Within PBEsol, Pt5NiSnSi2 (#119) is found to have a D(E) averaged from about 0.2 eV below to about 0.2 eV above E_F of 0.306 states/eV per atom.
Ti2MoGe6 (#21) (-1% (001) biaxial strain) was studied in r²SCAN, where its D(E) averaged from about 0.2 eV below to about 0.2 eV above E_F equals 0.312 states/eV per atom, its energy relative to the unstrained structure equals 3.129 meV/atom and its mean in-plane normal stress in the tension-positive convention equals -3.378 GPa.
Within r²SCAN, Na2ScTiS4 (P2/m) (remark: doubtful: the cells may be in different spin or electronic states, so their differences needn't come from the stated change) is found to have a D(E) averaged from about 0.2 eV below to about 0.2 eV above E_F of 0.379 states/eV per atom.
CeRu2CP (#63) was studied in r²SCAN, where its D(E) averaged from about 0.2 eV below to about 0.2 eV above E_F equals 1.083 states/eV per atom.
Within r2SCAN+rVV10, Hf2TaS2Se4 (P3m1) (+0.8% uniaxial strain along [0001]) is found to have a D(E) averaged from about 0.2 eV below to about 0.2 eV above E_F of 0.287 states/eV per atom, an energy relative to the unstrained structure of 0.120 meV/atom and a tension-positive uniaxial stress of 0.295 GPa.
Within LDA, NiAgGa4 (#123) (-2% [001] uniaxial strain) is found to have a D(E) averaged from about 0.2 eV below to about 0.2 eV above E_F of 0.349 states/eV per atom.
Within PBEsol, NiAgBi4 (#123) is found to have a D(E) averaged from about 0.2 eV below to about 0.2 eV above E_F of 0.396 states/eV per atom.
Within EV93, AlB4NP4 (R3m) (at 20 GPa) is found to have a D(E) averaged from about 0.2 eV below to about 0.2 eV above E_F of 0.201 states/eV per atom.
Cu2Nb2SeS5 (#8) was studied in WC, where its D(E) averaged from about 0.2 eV below to about 0.2 eV above E_F equals 0.075 states/eV per atom.
Pt2Ga5 (R-3m) was studied in r²SCAN, where its D(E) averaged from about 0.2 eV below to about 0.2 eV above E_F equals 0.315 states/eV per atom.
Ca5Pb4Al (#123) (at 2 GPa) was studied in WC, where its D(E) averaged from about 0.2 eV below to about 0.2 eV above E_F equals 0.386 states/eV per atom.
ZrS (#129) (uniaxial strain ∥ [100]: +2%, transverse dimensions constant) was studied in HSE12s, where its D(E) averaged from about 0.2 eV below to about 0.2 eV above E_F equals 0.522 states/eV per atom and its Fermi velocity averaged over the Fermi surface equals 5.521 10⁵ m/s.
CaFe2C2 (I4/mmm) (at 4 GPa) was studied in MS2, where its D(E) averaged from about 0.2 eV below to about 0.2 eV above E_F equals 0.517 states/eV per atom.
Within HSE06, Pt2Pd3Cu (#123) (uniaxial strain ∥ [100]: +1.6%, transverse dimensions constant) is found to have a D(E) averaged from about 0.2 eV below to about 0.2 eV above E_F of 0.930 states/eV per atom.
Nb2ReS6 (#8) was studied in vdW-DF3-opt2, where its D(E) averaged from about 0.2 eV below to about 0.2 eV above E_F equals 0.429 states/eV per atom.
Within PBEsol, GeTa2Se4 (#12) is found to have a D(E) averaged from about 0.2 eV below to about 0.2 eV above E_F of 0.389 states/eV per atom.
Within LDA, MgZr2Mo (P4/mmm) (+1.5% uniaxial strain along [001]) is found to have a D(E) averaged from about 0.2 eV below to about 0.2 eV above E_F of 1.010 states/eV per atom and a Fermi velocity averaged over the Fermi surface of 3.037 10⁵ m/s.
Within r²SCAN, Ti4PbSiN2 (#187) is found to have a D(E) averaged from about 0.2 eV below to about 0.2 eV above E_F of 0.647 states/eV per atom, an isotropic shear modulus μ (Hill approximation) of 80.67 GPa, a VRH Young's modulus of 206.8 GPa, a C11 of 245.8 GPa, a C12 of 103.9 GPa and a C13 of 112.3 GPa.
AuSn (Pm-3m) was studied in PBEsol, where its D(E) averaged from about 0.2 eV below to about 0.2 eV above E_F equals 0.415 states/eV per atom, its isotropic shear modulus μ (Hill approximation) equals 5.70 GPa, its VRH Young's modulus equals 16.77 GPa, its energy difference ΔE with respect to the P4/mmm phase equals -2.64 meV/atom, its ν (Hill average) equals 0.470 and its aggregate compressional wave velocity V_P equals 2.840 km/s. Experiment gives AuSn (P63/mmc) a Young's modulus of 87 GPa (nanoindentation). Experiment gives AuSn (δ, P63/mmc) a Poisson's ratio of 0.3 (bulk specimen, resonance).
LuGe (Cmcm) was studied in LDA, where its D(E) averaged from about 0.2 eV below to about 0.2 eV above E_F equals 0.431 states/eV per atom and its Fermi velocity averaged over the Fermi surface equals 5.231 10⁵ m/s.
Within HSE06, Ti2W3Ni (#5) (at 6 GPa) is found to have a D(E) averaged from about 0.2 eV below to about 0.2 eV above E_F of 0.517 states/eV per atom.
MgAg5Al4 (#123) was studied in PBEsol, where its D(E) averaged from about 0.2 eV below to about 0.2 eV above E_F equals 0.250 states/eV per atom, its C11 equals 86.10 GPa, its C12 equals 93.22 GPa, its C13 equals 80.89 GPa, its C33 equals 169.8 GPa and its C44 equals 51.73 GPa.
Within optB88-vdW+SOC, OsCl2F6 (#148) (remark: doubtful: the average over energy may be far from the value at the Fermi level itself, and can even change the other way) is found to have a D(E) averaged from about 0.2 eV below to about 0.2 eV above E_F of 0.712 states/eV per atom.
TaVCo3Cu (R3m) was studied in r²SCAN (remark: doubtful: the cells may be in different spin or electronic states, so their differences needn't come from the stated change), where its D(E) averaged from about 0.2 eV below to about 0.2 eV above E_F equals 1.105 states/eV per atom.